DFT results

When unstrained ScB2 (P6/mmm) is measured, the volume is 10.08 Å³/atom (diffraction).
Q: What does PBEsol give for AlB2-type ScB2 (+0.8% equibiaxial strain in (10-10))?
A: The volume is 10.0 Å³/atom.